Simulation summary

TiHfZrTaSe8 (Cm) by MS-B86bl → theoretical bandgap energy 0.00 eV
copper gallium ditelluride (P3m1) by DFT (LDA) → theoretical bandgap energy 0.00 eV; vs measured: CuGaTe2 (I-42d): band gap 1.24 eV (at about 300 K)
AlGaIn2Mg2O8 (Cm) by hybrid DFT (HSE06) → theoretical bandgap energy 3.55 eV
Cd3MgSe5TeZn2 (Cm) by hybrid DFT (HSE06) → theoretical bandgap energy 1.86 eV
Ac2MgO4(100) surface (I4/mmm), 5.9 Å slab by HISS → theoretical bandgap energy 2.91 eV
As2AuLaZn(11-20) surface (P3m1), 6.5 Å slab by hybrid DFT (HSE06) → theoretical bandgap energy 0.91 eV
FeRhTi4(110) surface (P4/mmm), 8.5 Å slab by HSE12+SOC → theoretical bandgap energy 0.00 eV
Nb2TaAu2 (Fmmm) by HSE12 → theoretical bandgap energy 0.00 eV
Fe3Ir(100) surface (Pmmn), 4.0 Å slab by optB88-vdW → theoretical bandgap energy 0.00 eV
As2O8SrZr (C2/m) by hybrid DFT (HSE06) → theoretical bandgap energy 5.47 eV
Pd2Sn3(0001) surface (P63/mmc), 6.5 Å slab by hybrid DFT (HSE06) → theoretical bandgap energy 0.00 eV
Al2Au8Y (C2/m) by DFT-PBEsol → theoretical bandgap energy 0.00 eV